Calculated properties

## K₄HgP₂ in R3̄m
WC results
computed band gap: 1.0 eV

## MgZn₂O₃(010) in Imm2, 4.9 Å film
DFT (PBE) results
electron affinity (EA): 4.0 eV

## NbC (niobium(IV) carbide) in F4̄3m
PET-MAD-S 1.6 (machine-learned potential) results
cell volume per atom: 14 Å^3/atom
measured: NbC (Fm-3m): volume 11.16 Å³/atom (diffraction)

## TaSnS₄, 2D form
rSCAN results
computed band gap: 0.0 eV